PBE run on CoPtSi4 in R-3m finished: density of states within about 0.4 eV of the Fermi energy = 0.214 states/eV per atom
PBEsol run on Mg2Pd3O8 in P6_3mc, substitutional Cu on the Pd site, 1/6 substitution finished: substitution energy E_sub = 0.7 eV
optB88-vdW run on Pd3CuSn4 in P-3m1, (10-10) surface, 7.1 Å film finished: work function Φ = 4.1 eV
LDA run on Na3Bi in Fm-3m finished: theoretical bandgap = 0.0 eV; vs expt.: Na3Bi (bilayer (two triple layers), (001) oriented, P63/mmc): band gap = 0.41 eV (few layers, film, 2 layers, 5 K, scanning tunnelling spectroscopy)
PBEsol run on TiV2MoSi8 in Pmm2 finished: density of states within about 0.4 eV of the Fermi energy = 0.516 states/eV per atom
PBE run on LaScTa2O8 in Cm, neutral Cu interstitial, 24-atom cell (remark: doubtful) finished: net spin magnetic moment per cell = 0.019 Bohr magnetons, highest spin moment of any atom = 0.004 Bohr magnetons
HSE06@PBE run on Tl3AsSe3 in R3m finished: theoretical bandgap = 0.7 eV; vs expt.: band gap = 1.3 eV
WC run on B1 PbSe, (001) surface plane, d_slab = 18.5 Å finished: EA = 3.8 eV; vs expt.: PbSe (Fm-3m): electron affinity = 4.2 eV
PBEsol run on AuCu3Sn4 in C2/m, (010) surface, 8.4 Å film finished: surface energy γ = 1.0 J/m2
HSE06@PBE run on CsRb5Au2Ge8 in Pmm2 finished: theoretical bandgap = 1.3 eV
HSE06 run on KLaHf2O6 in Fm-3m finished: theoretical bandgap = 4.5 eV
PBEsol run on TaWS3Se, substitutional Br on the Se site in a sheet, doped with 25% bromine finished: vertical distance between the top and bottom atoms = 3.336 angstrom, average bond length at the dopant site (3 nearest neighbors) = 2.624 angstrom, relative change in area per atom = -0.198 %
r2SCAN+rVV10 run on TlGaSeTe in R3m, Bi substituting for Te, 1 in 7 (remark: doubtful: it includes the strain energy of another functional's geometry) finished: substitution energy E_sub = 1.1 eV
RPBE run on HfZrH4 in C2/m, neutral missing Zr atom, relative to the pure elements, supercell of 24 atoms (remark: doubtful: it includes the strain energy of another functional's geometry) finished: defect formation energy = 2.2 eV
rev-vdW-DF2 run on ZrW2 in Fd-3m, neutral W-on-Zr antisite, 24-atom cell, W-rich finished: defect formation energy = 1.3 eV
PBE run on InAl2Se2S, 2D slab (remark: doubtful) finished: EA = 4.0 eV
revPBE run on In2ScGaO6 in R3 (remark: doubtful: it includes the strain energy of another functional's geometry) finished: enthalpy of mixing ΔH_mix from the R3c end members InScO3 and InGaO3 = 2.112 meV/atom
revPBE run on PtCdInZn in P4mm finished: density of states within about 0.4 eV of the Fermi energy = 0.257 states/eV per atom
PBE run on ScTaC2 in R-3m, (11-20) surface, 4.8 Å film finished: density of states within about 0.2 eV of the Fermi energy = 0.476 states/eV per atom
rev-vdW-DF2 run on Sb4SeTe5 in C2/m finished: mean atomic volume = 32 Å³/atom
PBEsol run on PbZnS2 in Cm, (010) surface, 5.7 Å film (remark: doubtful: the cells may differ in a second way, such as a distortion that only some of them made, so their differences needn't come from the stated change) finished: surface energy γ = 0.6 J/m2
RPBE run on W, (110)-oriented slab, slab thickness of about 11 Å finished: work function Φ = 4.6 eV
MACE-MPA-0 (machine-learned potential) run on beta-ThCl4 finished: mean atomic volume = 28 Å³/atom; vs expt.: volume = 26.98 Å³/atom (diffraction)
r2SCAN run on Pt2S2SeTe in Pm finished: density of states within about 0.4 eV of the Fermi energy = 0.206 states/eV per atom
PBEsol+D3 run on Ga6AsP3Sb2 in P1 finished: mean atomic volume = 23 Å³/atom
PET-OMAD-S+D3(BJ) (machine-learned potential) run on Mg4AsCl5 in P-62m finished: second-order elastic constant C44 = 17.19 GPa, Poisson's ratio from the Hill-averaged bulk and shear moduli = 0.359
PBE0@PBE run on AuBr in P42/ncm, sheet, 3 layers finished: ionization potential = 6.1 eV
HSE03 run on Bi2O2S in I4/mmm, (100) surface plane, d_slab = 7.6 Å finished: ionization potential = 5.3 eV
optB88-vdW run on TaWN2 in Imm2, (100) surface plane, d_slab = 8.7 Å finished: work function Φ = 4.8 eV
PET-OMAD-S (machine-learned potential) run on InGaPAs in Cm finished: mean atomic volume = 24 Å³/atom
r2SCAN run on Pt3CoSi4 in Cm finished: mean atomic volume = 14 Å³/atom
RPBE run on InP, (10-10)-oriented slab, ~10 Å thick, outermost P replaced by Sb (remark: doubtful) finished: density of states within about 0.2 eV of the Fermi energy = 0.393 states/eV per atom